DFT results

r2SCAN meta-GGA gives Zr6WPt (I4/mmm) (under 4.5 GPa pressure) (remark: without LO-TO splitting) a top zone-centre optical mode of 210 1/cm.

PET-MAD-S 1.6 (machine-learned potential) predicts that TiVC (I-42d) has a lowest zone-center optical phonon frequency (negative if imaginary) of 75.15 1/cm.

PET-OMAD-S (machine-learned potential) gives Cd4ZnSeTe4 (I-4m2) a lowest zone-center optical phonon frequency (negative if imaginary) of 30.09 1/cm.

HSE06 hybrid DFT gives Al3NP2 (P3m1) (under 20 GPa pressure) a calculated direct band gap of 0.957 eV.

rMS-RPBEl predicts that SrNiP (P-6m2) has a D(E) averaged from about 0.2 eV below to about 0.2 eV above E_F of 0.596 states/eV per atom and an average band velocity magnitude at E_F of 4.466 10⁵ m/s.

DFT (PBEsol) gives FeIrSi2 (P4/mmm) a Debye temperature derived from elastic moduli of 433.5 K.

DFT (PBEsol) predicts that Fe2PdPt (I-4m2) has a volume per atom of 13.3 Å3/atom.

HSE06 hybrid DFT predicts that VTl2F4 (I4/mmm) ((001) biaxial strain, ε = +0.8%) has a volume per atom of 17.9 Å3/atom.

r2SCAN+D3(BJ) predicts that Al2Ga2TeSe2S (Pm) has a harmonic average of the effective mass of holes over crystal directions of 0.447 m_0, a largest normal-mode wavenumber at the simulation cell's Brillouin-zone center of 406.2 1/cm and a mixing energy relative to Ga4TeSe2S and Al4TeSe2S in the Pm structure of -30.04 meV/atom.

WC gives Cs3AuI2 (I4/mmm) (lattice parameters set to Rb3AuI2 values) a calculated direct band gap of 2.753 eV.

DFT-LDA predicts that NbWSe4 (Cm) (lattice parameters set to NbWTe4 values) has a D(E) averaged from about 0.2 eV below to about 0.2 eV above E_F of 0.580 states/eV per atom.

HSE06 hybrid DFT predicts that K3PSe3S (Cm) has a calculated direct band gap of 3.386 eV.

DFT-LDA gives CeCoIrGe2 (I-4m2) a D(E) averaged from about 0.2 eV below to about 0.2 eV above E_F of 1.992 states/eV per atom, a spin polarization around the Fermi energy of 37.94 % and a maximum spin magnetic moment on a single atom of 0.266 μB.

PET-OMAD-S (machine-learned potential) predicts that Ba3SrAg4S6 (Cm) (on the lattice of Ba3SrAg4Se6) has a lowest zone-center optical phonon frequency (negative if imaginary) of 24.93 1/cm.

HSE06 hybrid DFT predicts that SrV2O6 (C2/m) has a formation energy per atom of -2.69 eV/atom.

SevenNet-l3i5 (machine-learned potential) predicts that Sc2ZnIn (P4/mmm) has a volume per atom of 20.8 Å3/atom.

PET-OMAD-S (machine-learned potential) predicts that BeGa2Te3Se (P1) has a volume per atom of 26.3 Å3/atom.

r2SCAN meta-GGA predicts that AgInAt4 (I-4) (+0.8% biaxial strain in the (001) plane) (remark: without LO-TO splitting) has a top zone-centre optical mode of 153 1/cm.

DFT (PBEsol) predicts that Ge2Sn2S3Se (R3m) (+2.25% shear strain between [1-100] and [0001]) has an avg. NN distance r_NN of 2.664 angstrom, a shortest bond length from Sn to its first coordination sphere of 2.726 angstrom and a maximum distance from Sn to its first-shell neighbors of 3.123 angstrom.

r2SCAN+D3(BJ) predicts that NaLi2BrI2 (I4/mmm) (at 2 GPa) has a volume per atom of 24.3 Å3/atom.

DFT (PBEsol) predicts that Zn4SeS3Cl4 (P1) (remark: doubtful) has a harmonic average of the effective mass of holes over crystal directions of 1.467 m_0.

HSE06 hybrid DFT gives Ti3AlB4 (Pmmm) (remark: doubtful: it includes the strain energy of another functional's geometry) a formation energy per atom of -0.94 eV/atom.

AM05 predicts that MgGa2Ge2 (I4/mmm) has a D(E) averaged from about 0.2 eV below to about 0.2 eV above E_F of 0.361 states/eV per atom.

MACE-MPA-0 (machine-learned potential) predicts that CaAg2As2 (I4/mmm) has a formation energy per atom of -0.41 eV/atom.

HSE06 hybrid DFT predicts that Y3Au2Ge (P4/mmm) has a D(E) averaged from about 0.2 eV below to about 0.2 eV above E_F of 0.469 states/eV per atom.

HSE06 hybrid DFT gives Al4NP2As (P-4m2) (lattice parameters set to Ga4NP2As values) a calculated bandgap energy of 1.60 eV.

When LiBr (Fm-3m) is measured, the volume is 20.81 Å³/atom (diffraction). DFT (PBEsol) gives NaCl-type LiBr a volume per atom of 19.8 Å3/atom.

r2SCAN meta-GGA predicts that CaCu2GaSi (I4mm) has a 300 K lattice-scattering resistivity in the basal plane of 16.78 μΩ cm, a phonon resistivity ρ_ph parallel to c at T = 300 K of 10.74 μΩ cm, an electron-phonon coupling constant λ of 0.463 and an electronic MFP λ_e (T = 300 K) of 8.111 nm.

HSE06 hybrid DFT predicts that Co5Pd (P-3m1) (remark: doubtful: the run may have ended in a false, metastable or unconverged electronic or spin state) has a lowest zone-center optical phonon frequency (negative if imaginary) of -217.4 1/cm.

r2SCAN meta-GGA predicts that HfSe (P-6m2) has a D(E) averaged from about 0.2 eV below to about 0.2 eV above E_F of 0.069 states/eV per atom, a Hill-averaged shear modulus G_H of 84.26 GPa, a polycrystalline Young's modulus (Hill) of 210.3 GPa, an elastic constant C11 of 208.5 GPa, an elastic constant C12 of 87.80 GPa and an elastic constant C13 of 102.9 GPa.

HSE06 hybrid DFT gives In3Al2As2P3 (Imm2) a calculated bandgap energy of 1.61 eV.

DFT (PBEsol) gives BaB2HfO6 (R-3c) a K_0 of 99 GPa.